{"compound": "SrAuO2", "space_group": "C2/m", "method": "r²SCAN", "mean electronic dielectric constant ε∞": 5.789, "n∞ (orientational average)": 2.406}
{"compound": "Au2SrSnCl6", "space_group": "R-3", "method": "r²SCAN", "mean electronic dielectric constant ε∞": 3.807, "n∞ (orientational average)": 1.951}
{"compound": "TaKO3", "space_group": "Cmmm", "method": "GGA-PBEsol", "mean electronic dielectric constant ε∞": 4.824, "n∞ (orientational average)": 2.196, "measured": "TaKO3 (Pm-3m): electronic permittivity 4.3 (single crystal, infrared reflectivity); TaKO3 (phase not stated): refractive index 2.24 (paraelectric cubic phase)"}
{"compound": "Na2CsSbSe2S2", "space_group": "Fmm2", "method": "DFT-LDA", "mean electronic dielectric constant ε∞": 4.373, "n∞ (orientational average)": 2.091}